DFT results

compound  symmetry  system  functional  remark  cell volume per atom [Å³/atom]  experiment
niobium phosphide  I41md, No. 109  -  r2SCAN  -  15.9  -
PtSn3P2  P1  -  PBEsol  -  22.6  -
Sc3InAl2N6  P4mm, No. 99  -  PBE  -  10.9  -
Hf3Zr2CN4  Immm, No. 71  +2.4% biaxial strain in the (001) plane  MACE-MPA-0 (machine-learned potential)  -  12.4  -
GeSc2SeTe3  Imm2, No. 44  -  PBE  -  28.1  -
CuGa2SiN4  P-6m2, No. 187  +1.5% biaxial strain in the (0001) plane  PBEsol  -  10.5  -
fcc indium  -  -  MACE-MPA-0 (machine-learned potential)  -  27.2  In (I4/mmm): volume 26.14 Å³/atom (diffraction)
C54 titanium disilicide  Fddd, No. 70  -2% uniaxial strain along [001]  PET-OMat-S (machine-learned potential)  -  14.0  unstrained TiSi2 (Fddd): volume 14.14 Å³/atom (diffraction)
Ge3Si  R3m, No. 160  -  PBEsol  -  22.2  -
Nb3AlN4  P-6m2, No. 187  -  PBE  -  10.5  -
Cu  Fm-3m  +2% uniaxial strain along [111]  PBEsol  -  11.4  unstrained Cu (Fm-3m): volume 11.81 Å³/atom (diffraction)
Sn7C  P-43m  -4.5% biaxial strain in the (001) plane  PBEsol  -  28.6  -
GaAlN2  P3m1, No. 156  +1% uniaxial strain along [0001]  PBEsol  -  11.0  -
MgSn2Zn3O6  Pmm2  at 6 GPa  PBE+D3(BJ)  -  13.0  -
In4NPAs2  P1  P1 order with 50% unlike pairs  PBE  doubtful: it relaxed to a cell whose proportions differ from the given one's by over 8%  24.9  -
PdTeSe  P21/c, No. 14  +0.8% uniaxial strain along [001]  PBEsol  doubtful: this method may have relaxed the cell to another structure than the given one  22.1  -
TiNi2In  Fm-3m  -  PET-OMat-S (machine-learned potential)  -  14.3  -
SnGeC14  P-4m2  at 4 GPa  PET-OMAD-S (machine-learned potential)  -  7.4  -
GeSc2S2Te2  I-4m2  -  PET-OMAD-S (machine-learned potential)  -  24.3  -
NaTl-type LiCd  -  -  PET-OMAD-S (machine-learned potential)  -  18.0  -
In2PSb  R-3m, No. 166  -  PET-OMat-S (machine-learned potential)  -  25.1  -
MnNiAgGe  F-43m, No. 216  -  PET-OMat-S (machine-learned potential)  -  14.5  -
Sn2CGe  P63mc, No. 186  -  PET-OMat-S (machine-learned potential)  -  22.8  -
SrC2N2S2  C2/c, No. 15  -1% biaxial strain in the (001) plane  PBEsol  -  18.3  unstrained SrC2N2S2 (C2/c): volume 19.12 Å³/atom (diffraction)